Computed values

According to PET-MAD-S 1.6 (machine-learned potential), CsZnI3 (space group Cmc21) has a formation energy per atom of -1.3 eV per atom.
According to TPSS, Al$_{3}$Ni$_{2}$Y (space group P6/mmm, No. 191) has a theoretical bandgap energy of 0.0 eV.
According to HISS, CaCu3Si (space group I4mm) has an electronic density of states near the Fermi level (within about 0.2 eV) of 0.260 states/eV per atom.
At the HSE06 level, Cu3GeN (space group Pm-3m) shows an electronic density of states near the Fermi level (within about 0.2 eV) of 0.379 states/eV per atom.
At the TASK level, PbSrLi$_{2}$As$_{2}$ (space group P-3m1, No. 164) (keeping the Li$_{2}$SrPbSb$_{2}$ lattice) shows an optical transition energy (median) of 2.914 eV.
According to r2SCAN, GaIn$_{3}$N$_{2}$Sb$_{2}$ (space group C2/m, No. 12) has an electronic density of states near the Fermi level (within about 0.2 eV) of 0.191 states/eV per atom.
At the TASK level, orthorhombic ordered In0.5Ga0.25Al0.25Sb (space group Amm2) shows an effective mass of electrons of 0.05 m0.
At the B3LYP level, YGa3Al2N6 (space group P-4m2) shows a theoretical bandgap energy of 3.3 eV.
According to r²SCAN-L, WIn$_{3}$Te$_{2}$ (space group I4/mmm, No. 139) has an electronic density of states near the Fermi level (within about 0.2 eV) of 0.717 states/eV per atom.
According to SOGGA, BSi$_{2}$As (space group I-42d, No. 122) (-0.5% biaxial strain parallel to (100)) has a lowest zone-center optical phonon frequency (negative if imaginary) of 138.3 cm^-1.
According to r2SCAN, Mo$_{2}$BaK$_{2}$O$_{8}$ (space group R-3m, No. 166) (under uniaxial strain of -2% in the [1-100] direction) (remark: without LO-TO splitting) has a highest optical phonon frequency at Γ of 921 cm^-1.
Experiment gives CdSe (P63mc) a volume of 28.05 Å³/atom (diffraction). At the MACE-MPA-0 (machine-learned potential) level, wurtzite CdSe shows a V/N of 30 A^3/atom.